Simulation summary

DFT-HSE06 gives Pt7CaBa16O24 (Amm2, orthorhombic) an E_form of -2.11 eV/atom.
DFT-HSE06 predicts that forsterite (Mg2SiO4) (Pnma) has an E_form of -2.93 eV/atom. Experiment gives it a formation enthalpy of -2170.4 kJ/mol (olivine, 298.15 K).
DFT-r2SCAN gives ReNa3O5 (P3_121, trigonal) an E_form of -1.94 eV/atom.
DFT-r2SCAN gives defect pyrochlore NbTlO3 an E_form of -2.33 eV/atom.
DFT-PBEsol predicts that Ti35N36 (P3m1, trigonal) has an E_form of -1.87 eV/atom.
r2SCAN+rVV10 gives LiBa4B3N6 (Im-3m) an E_form of -1.22 eV/atom.
DFT-r2SCAN predicts that ScB3C3 (R-3c, rhombohedral) has an E_form of -0.32 eV/atom.
DFT-r2SCAN predicts that AgCr2F7 (Imma) has an E_form of -2.68 eV/atom.
r2SCAN+U predicts that layered Li2MnO3 (C2/m) has an E_form of -2.20 eV/atom. Measurements on it find a formation enthalpy of -1230 kJ/mol (powder, quoted experimental value).
DFT-r2SCAN predicts that NaLa2S3 (P-3m1) has an E_form of -2.21 eV/atom.
r2SCAN+rVV10 predicts that HgK2SiTe4 (I-42m, tetragonal) has an E_form of -0.65 eV/atom.
DFT-r2SCAN predicts that V3Te (Pm-3n, cubic) has an E_form of -0.19 eV/atom.
DFT-r2SCAN predicts that K6Ir2O9 (Cmcm) has an E_form of -1.34 eV/atom.
r2SCAN+rVV10 predicts that Cr2Hf2VReO16 (P-1) has an E_form of -2.40 eV/atom.
DFT-r2SCAN predicts that C15 Al2Ho has an E_form of -0.58 eV/atom.
DFT-r2SCAN predicts that Mo4Ni6AlSi (R-3m) has an E_form of -0.29 eV/atom.